Simulation summary

tetragonal TiV2(110) slab (I4/mmm, tetragonal), 8.6 Å thick | BEEF-vdW | work function φ 4.72 eV
Fe3Pd4Ni2 (C2/m) | EAM (force field) | polycrystalline shear modulus in the Voigt-Reuss-Hill approximation 46.30 GPa | E_Hill 127.1 GPa | largest normal-mode wavenumber at the simulation cell's Brillouin-zone center 242.4 1/cm | VRH Poisson's ratio 0.373 | longitudinal wave velocity of the polycrystalline aggregate 4.769 km s⁻¹ | transverse wave speed cT in a polycrystalline solid 2.148 km s⁻¹
D019 Ti3In, titanium-site sodium, site fraction 1/18 | r2SCAN+SOC | average DOS within approximately ±0.4 eV of the Fermi level 1.159 states/eV per atom
orthorhombic WAl3 (Pmm2, orthorhombic), neutral tungsten on the aluminum site (site 1 of 3), 32 atoms per supercell | DFT (PBEsol) | average DOS within approximately ±0.4 eV of the Fermi level 0.398 states/eV per atom
monoclinic Mg2ZrO4 (C2/m, monoclinic) | DFT (r2SCAN) | electron effective mass m* 0.85 m₀
rhombohedral CoCuAl3 (R3m, rhombohedral) | DFT (r2SCAN) (remark: doubtful; without LO-TO splitting) | maximum zone-center phonon frequency (no LO-TO splitting) 359 1/cm
monoclinic Cu2HfSe2Te(110) slab (C2/m, monoclinic), 7.7 Å thick | hybrid DFT (HSE06) | ionisation energy 5.95 eV
trigonal ScMo3Fe8 (P3m1, trigonal), molybdenum-site titanium (next to 12 Fe and 4 Mo), site fraction 1/9 | DFT (r2SCAN) (remark: doubtful) | a-axis length 4.847 Å | c-axis length 7.890 Å | avg. dopant–NN distance (16 neighbors) 2.861 Å | relative change in mean atomic volume 0.207 %
NbW2Mo (F-43m), (110) surface, 6.7 Å film | r2SCAN+SOC | surface energy σ 3.27 J m⁻²
SiC (P3m1), B substituting for C (site 5 of 5), 1 in 20 | DFT (r2SCAN) | a-axis length 3.085 Å | c-axis length 12.68 Å | avg. dopant–NN distance (4 neighbors) 1.947 Å | relative change in mean atomic volume 1.139 %
orthorhombic Sc2IrCoGa4(010) slab (Amm2, orthorhombic), 10.2 Å thick | BLYP (remark: doubtful: it includes the strain energy of another functional's geometry) | surface energy σ 1.15 J m⁻²
orthorhombic Ta2NbVO10 (Amm2, orthorhombic), neutral missing oxygen atom (site 1 of 6), 28 atoms per supercell | DFT (r2SCAN) | total spin moment per cell 2 μ_B | maximum local spin moment 0.739 μ_B
rhombohedral InCrO2(11-20) slab (R-3m, rhombohedral), 9.0 Å thick | hybrid DFT (HSE06) (remark: doubtful: it includes the strain energy of another functional's geometry) | surface energy σ 1.61 J m⁻²
hexagonal Mg3Y3Au2Cu(10-10) slab (P-62m, hexagonal), 19.6 Å thick | hybrid DFT (HSE06) | average DOS within approximately ±0.2 eV of the Fermi level 0.661 states/eV per atom
NaSiGe5 (Cmc21) | MACE-MPA-0 (machine-learned potential) (remark: doubtful: it relaxed to a cell whose proportions differ from the given one's by over 8%) | V/N 21.9 Å³ per atom
monoclinic Ba2Pt2In(010) slab (C2/c, monoclinic), 12.4 Å thick | hybrid DFT (HSE06) | work function φ 2.63 eV
tetragonal YNbAsO(100) slab (P4/nmm, tetragonal), 9.8 Å thick | HISS | average DOS within approximately ±0.2 eV of the Fermi level 0.323 states/eV per atom
YSc2GaN (P4/mmm), neutral B interstitial, 30-atom cell | DFT (PBEsol) | average DOS within approximately ±0.4 eV of the Fermi level 0.445 states/eV per atom
Pd4BiP (Cm) | hybrid DFT (HSE06) | V/N 16.9 Å³ per atom
tetragonal Pb2ZnSnTe4 (P4/mmm, tetragonal) | DFT (r2SCAN) | a-axis length 4.503 Å | c-axis length 12.54 Å | crystallographic density Dx 7.245 g/cm^3 | avg. NN distance rNN 3.028 Å | mean bond length at the Zn site for 6-fold coordination 3.089 Å
tetragonal TiMo2Al2 (P4/mbm, tetragonal) | TM (remark: doubtful: it includes the strain energy of another functional's geometry) | formation energy -0.24 eV per atom
trigonal ordered Mg0.25Cd0.75Se (P3m1, trigonal), selenium-site sulfur (site 1 of 4), site fraction 1/16 | DFT (r2SCAN) | a-axis length 4.300 Å | c-axis length 13.99 Å | avg. dopant–NN distance (4 neighbors) 2.565 Å | relative change in mean atomic volume -0.794 %
monoclinic LaAl3O6 (C2/c, monoclinic) | MVS | computed largest energy gap near the Fermi level 5.069 eV | computed highest occupied to lowest unoccupied eigenvalue gap 5.069 eV
RaWF6 (R-3m) | PET-MAD-S 1.6 (machine-learned potential) | frequency of the lowest Γ-point optical mode (negative values denote imaginary frequencies) -50.16 1/cm
VAu3 (I4/mmm), Ag substituting for Au (site 1 of 2), 1 in 24 | SevenNet-l3i5 (machine-learned potential) (remark: doubtful: it relaxed to a cell whose proportions differ from the given one's by over 8%) | substitution energy E_sub 0.09 eV
Sc3SiTe2 (C2/m), (010) surface, 18.0 Å film | HSE12 | computed energy band gap 0.00 eV
monoclinic InBr3 (C2/m, monoclinic), 2D slab, 3 ML | r2SCAN+D3(BJ) | cleaving energy 0.18 J m⁻²
monoclinic ordered In0.6Ga0.4Te (C2/m, monoclinic), neutral tellurium on the indium site (site 2 of 2), 30 atoms per supercell | DFT (r2SCAN) | average DOS within approximately ±0.4 eV of the Fermi level 0.405 states/eV per atom
orthorhombic WPt2Ge3(110) slab (Pmc21, orthorhombic), 10.1 Å thick | DFT (PBEsol) | average DOS within approximately ±0.2 eV of the Fermi level 0.404 states/eV per atom
monoclinic LiYW2O8 (P2/c, monoclinic) | hybrid DFT (HSE06) | a-axis length 4.957 Å | length of lattice vector b 5.968 Å | c-axis length 10.92 Å | angle between the a and c axes of the conventional cell 114.5 degrees [measured: a = 5.004 Å (single crystal, 300 K, single-crystal X-ray diffraction, on the paper's own axes)]
monoclinic BiBO3 (P21/c, monoclinic), bismuth-site hafnium, site fraction 1/8 | r2SCAN+D3(BJ)-ATM | substitution energy E_sub -4.93 eV
rhombohedral Ag3CuF8 (R-3m, rhombohedral), neutral copper on the silver site, 24 atoms per supercell | MS-B86bl (remark: doubtful: the run may have ended in a false, metastable or unconverged electronic or spin state) | total spin moment per cell 0.000 μ_B | maximum local spin moment 0.000 μ_B